Simulation summary

K4IBrCl2F4 (Amm2)
functional: HSE
atomic volume: 25.3 Å³/atom

Pd5Pt (P4/mmm)
functional: EAM (force field)
atomic volume: 14.7 Å³/atom

Li2BaS2 (I4/mmm)
functional: WC
atomic volume: 19.7 Å³/atom

IrGe (Pnma)
functional: optB88-vdW
atomic volume: 16.4 Å³/atom
experiment: volume = 15.37 Å³/atom (diffraction)

TaNb2N3 (Amm2)
functional: GGA-PBEsol
atomic volume: 10.7 Å³/atom

V3Al (P4/mmm)
functional: DFT-LDA
atomic volume: 13.2 Å³/atom

KMgRhCl6 (P312)
functional: r²SCAN
atomic volume: 26.6 Å³/atom

Ba2TiSnO6 (Fm-3m)
functional: mBEEF
atomic volume: 13.5 Å³/atom

Rb2PtF6 (Fm-3m)
functional: CHGNet 0.3.0 (machine-learned potential)
atomic volume: 18.9 Å³/atom

MnGe2I6 (C2/m)
functional: r²SCAN+rVV10
atomic volume: 35.0 Å³/atom

Ag2CaSiSSe3 (Cm)
functional: GGA-PBEsol
atomic volume: 24.4 Å³/atom

Sb2Ga2AlN5 (R3m)
functional: GGA-PBEsol
atomic volume: 13.9 Å³/atom

phi-AgIn2, (110) biaxial strain, ε = -4.5%
functional: HSE
atomic volume: 21.8 Å³/atom
experiment: unstrained AgIn2 (I4/mcm): volume = 22.17 Å³/atom (diffraction)

CaMg2Te3 (Immm)
functional: GGA-PBEsol
atomic volume: 27.7 Å³/atom

V2In3 (C2/m)
functional: r²SCAN+SOC
atomic volume: 19.1 Å³/atom

WPtCd (P4/nmm)
functional: MACE-MPA-0 (machine-learned potential)
atomic volume: 17.1 Å³/atom

Al4BSb5 (R3m)
functional: SevenNet-0 (machine-learned potential)
atomic volume: 27.6 Å³/atom

ZrRuNiMg (F-43m)
functional: MACE-MPA-0 (machine-learned potential)
atomic volume: 15.9 Å³/atom

HfZr2Cu (P4/mmm), (001) biaxial strain, ε = -0.8%
functional: PET-OMat-S (machine-learned potential)
atomic volume: 19.9 Å³/atom

TeSe2 (R-3m), +3% biaxial strain in the (0001) plane
functional: rev-vdW-DF2
atomic volume: 29.0 Å³/atom

Ca4PCl5 (C2/m)
functional: HSE
atomic volume: 28.0 Å³/atom

Sc2GaN3 (I4/mmm), (001) biaxial strain, ε = -1%
functional: HSE
atomic volume: 10.6 Å³/atom

Ti3Nb3C4Si2 (P3m1)
functional: r²SCAN
atomic volume: 12.6 Å³/atom

PN2F5 (P1), at 1.5 GPa
functional: rVV10
remark: doubtful
atomic volume: 14.0 Å³/atom